Calculations on trigonal Ba1 Ir1 O6 Pd1 (#149) (-1.6% (0001) biaxial strain) with LAK yield a largest local magnetic moment (spin contribution) of 1.596 Bohr magnetons. With GFN1-xTB (tight binding), we obtain for alpha-Sn (Fd-3m) (-0.5% biaxial strain in the (110) plane) a volume per atom of 34.2 Å3/atom. In the lab, unstrained Sn (Fd-3m) shows a volume of 34.19 Å³/atom (diffraction). Calculations on tetragonal B1 Co2 (#140) with r2SCAN+rVV10 yield a volume per atom of 8.5 Å3/atom. In experiments on B1 Co2 (I4/mcm), the volume is 8.85 Å³/atom (diffraction). With DD-RSH-CAM, we obtain for LiO (P42/mnm) an optical absorption threshold at 10 per micron of 9.532 eV, a power reflection coefficient at 589 nm of 3.230 %, a refractive index at 589 nm of 1.438, an absorption index k at 589 nm of 0.000, a refractive index at 193 nm of 1.502 and an absorption index k at 193 nm of 0.000. With HSE06+D3, we obtain for triclinic S4 V1 Y1 (#2) (external pressure of 2 GPa) a calculated band gap E_g of 2.22 eV. Calculations on monoclinic Ga2 Hf1 Zn1 (#12) with r2SCAN+D3(BJ)-ATM yield a volume per atom of 16.0 Å3/atom. Calculations on tetragonal Al2 S4 Sr1 (#97) with PBEsol yield a ΔH_f of -1.46 eV per atom. With PBEsol, we obtain for rhombohedral Ni1 Ta2 V3 (#166) a lowest zone-center optical phonon frequency (negative if imaginary) of 131.5 1/cm, a ρ_ab (phonon-limited, 300 K) of 49.88 μΩ-cm, a c-axis resistivity due to electron-phonon scattering at room temperature of 52.65 μΩ-cm, a total EPC strength λ of 0.597 and an electron MFP at room temperature of 2.143 nm. With LDA, we obtain for LiYOSe (R3m) (remark: doubtful) a hole effective mass (harmonic mean over directions) of 0.523 mₑ. Calculations on Al5PSb4 (Imm2) with PET-MAD-S 1.6 (machine-learned potential) yield a G_H of 30.88 GPa, a Young's modulus E in the Hill approximation of 78.04 GPa, a polycrystalline Poisson's ratio ν (Hill average) of 0.264, an estimated Vickers hardness (empirical correlation) of 4.663 GPa, a polycrystalline longitudinal elastic wave velocity v_l of 4.937 km s⁻¹ and a polycrystalline shear wave velocity of 2.797 km s⁻¹. With LDA, we obtain for zincblende AlAs (uniaxial strain ∥ [110]: -3%) a calculated lowest direct band-gap energy E_dir of 1.679 eV. In the lab, unstrained AlAs (zincblende, F-43m) shows a smallest direct gap of 3.0 eV. With r²SCAN, we obtain for orthorhombic Al1 Ga1 Ge2 Sr2 Zn4 (#38) a lowest zone-center optical phonon frequency (negative if imaginary) of 67.04 1/cm. Calculations on hexagonal C1 Rh1 W2 (#194) with PBEsol yield a lowest zone-center optical phonon frequency (negative if imaginary) of 49.97 1/cm, a ρ_ab (phonon-limited, 300 K) of 21.79 μΩ-cm, a c-axis resistivity due to electron-phonon scattering at room temperature of 22.69 μΩ-cm, a total EPC strength λ of 0.631 and an electron MFP at room temperature of 3.890 nm. With r2SCAN+D3(BJ), we obtain for hexagonal Al3 Rh1 Sc3 Sn2 (#189) a ΔH_f of -0.79 eV per atom. Calculations on MnFe2Ru (I4/mmm) with PBEsol (remark: without LO-TO splitting) yield a highest optical phonon frequency at Γ of 240 1/cm. Calculations on orthorhombic Cd1 O3 Zr1 (#62) (in the CaZrO3 lattice) with PBEsol yield a lowest zone-center optical phonon frequency (negative if imaginary) of -42.02 1/cm, an average ε_∞ of 5.523 and an orientationally averaged refractive index in the long-wavelength limit of 2.350. With r2SCAN+rVV10, we obtain for rhombohedral Au2 Br6 Ru1 (#148) (in the Ag2RuBr6 lattice) a D(E) averaged from about 0.2 eV below to about 0.2 eV above E_F of 0.708 states/eV per atom, a spin polarization near the Fermi level of -59.36 % and a largest local magnetic moment (spin contribution) of 0.707 Bohr magnetons. Calculations on HfNiGe2 (P4/nmm) with HSE06 yield a lowest zone-center optical phonon frequency (negative if imaginary) of 89.99 1/cm. With r²SCAN, we obtain for Al3P2As (Cm) a ΔH_f of -0.70 eV per atom. With r²SCAN, we obtain for cubic Ag4 Nb1 Pt1 (#216) a D(E) averaged from about 0.2 eV below to about 0.2 eV above E_F of 0.675 states/eV per atom. With MACE-MPA-0 (machine-learned potential), we obtain for orthorhombic Sr1 Y1 Zn4 (#71) a ΔH_f of -0.30 eV per atom. Calculations on rhombohedral Hg2 Se1 Te1 (#160) (+4.5% (11-20) biaxial strain) with r²SCAN yield a lowest zone-center optical phonon frequency (negative if imaginary) of 18.83 1/cm. With WC, we obtain for tetragonal As2 Cs1 Mg2 Na1 (#99) a calculated band gap E_g of 0.73 eV. Calculations on BaSb2O6 (P4/mmm) (+2% biaxial strain in the (001) plane) with vdW-DF-C09 yield a D(E) averaged from about 0.2 eV below to about 0.2 eV above E_F of 0.339 states/eV per atom, an E_strained − E_unstrained of 9.331 meV atom⁻¹ and a mean in-plane normal stress in the tension-positive convention of 4.739 GPa. With r²SCAN, we obtain for rhombohedral Al1 As3 Ga4 P2 (#160) (-3% (0001) biaxial strain) a lowest zone-center optical phonon frequency (negative if imaginary) of 47.55 1/cm. With PBEsol, we obtain for rhombohedral B1 Br1 Cd2 Cl1 Cs1 O3 (#146) a calculated band gap E_g of 2.62 eV. Calculations on trigonal BaSi2 (-1.5% (0001) biaxial strain) with PBEsol+D3 yield a volume per atom of 23.7 Å3/atom. Experimentally, unstrained BaSi2 (P-3m1) has a volume of 25.20 Å³/atom (diffraction). Calculations on tetragonal O1 Ti1 Y1 (#129) with MACE-MPA-0 (machine-learned potential) yield a C44 of 53.21 GPa, a polycrystalline Poisson's ratio ν (Hill average) of 0.293, a polycrystalline longitudinal elastic wave velocity v_l of 5.909 km s⁻¹, a polycrystalline shear wave velocity of 3.197 km s⁻¹ and a Debye temperature (elastic) of 424.0 K. With PBEsol, we obtain for rhombohedral Bi1 O6 Sc1 Sr2 (#148) a ΔH_f of -2.52 eV per atom. Calculations on monoclinic Al6 Mo1 Nb1 (#12) with PBEsol yield a D(E) averaged from about 0.2 eV below to about 0.2 eV above E_F of 0.300 states/eV per atom, a spin polarization near the Fermi level of 18.73 % and a largest local magnetic moment (spin contribution) of 0.354 Bohr magnetons. Calculations on C15 NbCr2 (Fd-3m) with PBEsol (remark: without LO-TO splitting) yield a highest optical phonon frequency at Γ of 419 1/cm. With PBEsol, we obtain for monoclinic Au2 Mg1 S1 Se3 Sn1 (#8) a ΔH_f of -0.36 eV per atom.